## PtCd₂Zn in P4/mmm
optB88-vdW results
mean atomic volume: 18.7 Å³ per atom

## HfO2 in Pbca
SevenNet-0 (machine-learned potential) results
mean atomic volume: 11.7 Å³ per atom
observed: volume 11.04 Å³/atom (diffraction)

## IrPt₂NiSi₄ in Pm, biaxial ε∥ = +1%, (010) plane
GGA-PBEsol results
mean atomic volume: 14.0 Å³ per atom

## Pd₄GeSi in Pmmn
GGA-PBE results
mean atomic volume: 14.9 Å³ per atom

## TaSiC₂ in P3m1
PET-OMAD-S (machine-learned potential) results
mean atomic volume: 12.2 Å³ per atom

## beta-Si3N4 in P63/m, -1% uniaxial strain along [1-100]
GGA-PBE results
mean atomic volume: 10.6 Å³ per atom
observed: unstrained Si3N4 (P63/m): volume 10.39 Å³/atom (200 K, diffraction)

## SrCu₂O₂ in I4₁/amd, biaxial ε∥ = +1.6%, (001) plane
MACE-MPA-0 (machine-learned potential) results
mean atomic volume: 15.4 Å³ per atom

## Ge₅C₃ in Amm2, at 5 GPa
SCAN results
mean atomic volume: 14.3 Å³ per atom

## ScSbSe2Te in R3m, +2.25% uniaxial strain along [1-100]
LDA results
mean atomic volume: 25.9 Å³ per atom

## antiperovskite Lu3InN in Pm-3m
r²SCAN results
mean atomic volume: 20.4 Å³ per atom
observed: volume 20.39 Å³/atom (diffraction)

## GeSb₂S₂Te₂ in R3m, biaxial ε∥ = +3%, (0001) plane
rev-vdW-DF2 results
mean atomic volume: 27.7 Å³ per atom

## ZrMoMnOs in I4̄m2
GGA-PBE results
mean atomic volume: 15.7 Å³ per atom

## MgZn₂Se₃ in P3m1
GGA-PBE results
mean atomic volume: 24.7 Å³ per atom

## La₂Si₂O₇ (lanthanum disilicate) in Fd3̄m, under uniaxial strain of -1.6% in the [001] direction
MACE-MPA-0+D3(BJ) (machine-learned potential) results
mean atomic volume: 11.2 Å³ per atom
observed: unstrained La2Si2O7 (P-1): volume 13.17 Å³/atom (diffraction)

## NbMoSe₄ in P6̄m2
rev-vdW-DF2 results
mean atomic volume: 21.2 Å³ per atom

## WMoO4 in P-6m2, -3% biaxial strain in the (0001) plane
PBE+D3(BJ) results
mean atomic volume: 10.9 Å³ per atom

## TlGaSTe in Fmmm
SevenNet-0 (machine-learned potential) results
mean atomic volume: 28.3 Å³ per atom

## SnPbSi2P2As2 in Cm
GGA-PBEsol results
mean atomic volume: 19.5 Å³ per atom

## GeBiSbSe₄ in I4̄m2, at 8 GPa
PET-OMAD-S (machine-learned potential) results
mean atomic volume: 23.2 Å³ per atom

## AlSb (aluminum antimonide) in P6₃/mmc
PET-MAD-S 1.6 (machine-learned potential) results
mean atomic volume: 28.0 Å³ per atom
observed: AlSb (F-43m): volume 28.86 Å³/atom (diffraction)

## LuNi₂ Laves phase in Fd3̄m
PET-OMAD-S (machine-learned potential) results
mean atomic volume: 14.2 Å³ per atom
observed: volume 14.81 Å³/atom (diffraction)

## TiNbO₄ in I4̄m2, under uniaxial strain of +1.6% in the [110] direction
r²SCAN results
mean atomic volume: 12.4 Å³ per atom

## TiS (titanium monosulfide) in P6₃/mmc
GGA-PBE results
mean atomic volume: 14.9 Å³ per atom
observed: volume 15.18 Å³/atom (diffraction)

## MoGeSi in I4mm
RPBE results
mean atomic volume: 14.9 Å³ per atom